{"formula": "TlCu4S3", "sg": "P4/mmm", "xc": "r²SCAN", "D_calc [g cm⁻³]": 6.592, "mean NN distance [Å]": 2.443, "lattice constant a [Å]": 3.854, "c lattice constant [Å]": 9.409, "average Tl-site bond length (20 nearest neighbors) [Å]": 3.614, "expt.": "a = 3.864 Å (4 K, neutron powder diffraction)"}
{"formula": "L12 Ni₃Fe", "case": "-1.2% biaxial strain parallel to (001)", "xc": "PBEsol", "D_calc [g cm⁻³]": 9.187, "mean NN distance [Å]": 2.436, "d_min(Fe–first shell) [Å]": 2.436, "maximum first-shell bond length around iron [Å]": 2.467, "lattice strain perpendicular to the (001) planes [%]": 1.328}
{"formula": "Sb₂Sc₂Se₃Te₃", "sg": "#6", "xc": "PBE+D3(BJ)", "D_calc [g cm⁻³]": 6.242, "mean NN distance [Å]": 2.842, "lattice constant a [Å]": 11.35, "unit-cell parameter b [Å]": 3.921, "c lattice constant [Å]": 11.39, "β (conventional cell) [degrees]": 90.51}
{"formula": "Mg₂InAlO₅", "sg": "#194", "xc": "r²SCAN", "D_calc [g cm⁻³]": 4.409, "mean NN distance [Å]": 1.941, "lattice constant a [Å]": 3.282, "c lattice constant [Å]": 21.84, "average Mg-site bond length (4 nearest neighbors) [Å]": 1.971}
{"formula": "C14 ScFe₂", "sg": "#194", "xc": "PBE", "D_calc [g cm⁻³]": 6.192, "mean NN distance [Å]": 2.589, "lattice constant a [Å]": 4.907, "c lattice constant [Å]": 8.057, "average Sc-site bond length (16 nearest neighbors) [Å]": 2.913, "expt.": "a = 4.974, c = 8.135 Å (300 K, powder XRD)"}
{"formula": "AgGaSeTe", "sg": "#156", "xc": "PBE+D3(BJ)", "D_calc [g cm⁻³]": 5.722, "mean NN distance [Å]": 2.603, "lattice constant a [Å]": 4.511, "c lattice constant [Å]": 12.65, "average Ag-site bond length (4 nearest neighbors) [Å]": 2.656}
{"formula": "open-framework silicon (Si24)", "xc": "PBE", "D_calc [g cm⁻³]": 2.122, "mean NN distance [Å]": 2.353, "lattice constant a [Å]": 3.852, "unit-cell parameter b [Å]": 10.75, "c lattice constant [Å]": 12.74, "shortest Si–X distance (X any atom) [Å]": 2.348, "expt.": "density 2.163 g/cm³ (Si24), a = 3.818, b = 10.692, c = 12.637 Å (powder X-ray diffraction, on the paper's own axes)"}
{"formula": "BaSrTi2O6", "sg": "Fm-3m", "case": "-2% uniaxial strain along [001]", "xc": "PBE", "D_calc [g cm⁻³]": 5.502, "mean NN distance [Å]": 2.144, "d_min(O–first shell) [Å]": 1.955, "maximum first-shell bond length around oxygen [Å]": 2.005, "⟨ε_⊥⟩ [%]": 0.529}
{"formula": "Ag₂ClBr", "sg": "#227", "xc": "PBE", "D_calc [g cm⁻³]": 5.856, "mean NN distance [Å]": 2.846, "lattice constant a [Å]": 11.45}
{"formula": "TaPbS₂", "sg": "#194", "xc": "LDA", "D_calc [g cm⁻³]": 9.043, "mean NN distance [Å]": 2.552, "lattice constant a [Å]": 3.299, "c lattice constant [Å]": 17.62, "average Ta-site bond length (6 nearest neighbors) [Å]": 2.446, "expt.": "a = 3.32 Å (hexagonal)"}
{"formula": "Na₃NbSe₄", "sg": "#217", "xc": "PBE", "D_calc [g cm⁻³]": 3.744, "mean NN distance [Å]": 2.672, "lattice constant a [Å]": 7.511, "average Nb-site bond length (4 nearest neighbors) [Å]": 2.429}
{"formula": "Ca3LaTaAl3O12", "sg": "Amm2", "xc": "PBEsol", "D_calc [g cm⁻³]": 5.373, "mean NN distance [Å]": 2.002, "lattice constant a [Å]": 3.832, "unit-cell parameter b [Å]": 10.69, "c lattice constant [Å]": 10.76, "average Ca-site bond length (12 nearest neighbors) [Å]": 2.704}